{"formula": "ordered Cd0.5Zn0.5Te", "sg": "P-4m2, tetragonal", "case": "biaxial ε_∥ = +2.4%, (110) plane", "xc": "DFT (r2SCAN)", "lowest optical phonon at the zone centre (negative if imaginary) [cm⁻¹]": 44.98}
{"formula": "ZrWMo2N4", "sg": "P-3m1, trigonal", "xc": "revTPSS", "theoretical band gap [eV]": 0.0}
{"formula": "ordered W0.5Mo0.5Sb", "sg": "P-6m2, hexagonal", "case": "biaxial ε_∥ = +1.6%, (10-10) plane", "xc": "DFT-PBE", "lattice constant c [Å]": 7.371, "density [g/cm³]": 10.70, "mean distance to the nearest neighbour [Å]": 2.754, "shortest distance from Sb to its first shell of neighbours [Å]": 2.752, "longest distance from Sb to its first shell of neighbours [Å]": 2.770, "strain normal to the (10-10) plane [%]": -1.781}
{"formula": "CuGaO2 (copper(I) gallium oxide)", "sg": "Pna2_1, orthorhombic", "case": "-1.5% (100) biaxial strain, out-of-plane dimension fixed", "xc": "DFT-PBE", "theoretical band gap [eV]": 0.2, "observed": "unstrained CuGaO2 (Pna21): band gap = 1.47 eV (powder, diffuse reflectance absorption edge)"}
{"formula": "Pd4Au3Ag2Sn3", "sg": "P-3m1, trigonal", "case": "biaxial ε_∥ = +1.2%, (11-20) plane", "xc": "DFT-PBEsol", "density of states within about 0.4 eV of the Fermi level [states/eV per atom]": 0.399, "energy relative to the unstrained cell [meV/atom]": 2.103, "mean in-plane stress, positive in tension [GPa]": 1.585}
{"formula": "MgHgAsBr", "sg": "P3m1", "xc": "hybrid DFT (HSE06)", "theoretical band gap [eV]": 0.6}
{"formula": "Ga8P5As2Sb", "sg": "R3m, rhombohedral", "xc": "DFT-PBEsol", "energy of formation [eV per atom]": -0.3}
{"formula": "tetragonal barium titanium oxide", "case": "under an applied pressure of 7.5 GPa", "xc": "MS2", "theoretical smallest direct gap [eV]": 2.518, "observed": "BaTiO3 (P4mm) at ambient pressure: smallest direct gap = 3.05 eV (298 K, optical absorption)"}
{"formula": "ordered In0.75Al0.25N", "sg": "R3m, rhombohedral", "case": "biaxial ε_∥ = +0.8%, (0001) plane", "xc": "CHGNet 0.3.0+D3(BJ) (machine-learned potential)", "energy relative to the unstrained cell [meV/atom]": 1.078, "mean in-plane stress, positive in tension [GPa]": 1.308}
{"formula": "Cu2NiBi", "sg": "Fm-3m", "xc": "DFT-PBEsol", "remark": "doubtful: the cell is unstable against strain in DFT", "elastic constant C11 [GPa]": 95.73, "elastic constant C12 [GPa]": 128.4, "elastic constant C44 [GPa]": 18.70}
{"formula": "HfZrGe2O8", "sg": "I-4, tetragonal", "case": "biaxial ε_∥ = -2%, (001) plane", "xc": "DFT-PBEsol", "theoretical smallest direct gap [eV]": 4.365}
{"formula": "Ni3Sn4", "sg": "C2/m", "case": "-3% biaxial strain in the (100) plane, other dimensions held", "xc": "DFT (LDA)", "density of states within about 0.2 eV of the Fermi level [states/eV per atom]": 0.351, "energy relative to the unstrained cell [meV/atom]": 31.46, "mean in-plane stress, positive in tension [GPa]": -10.70}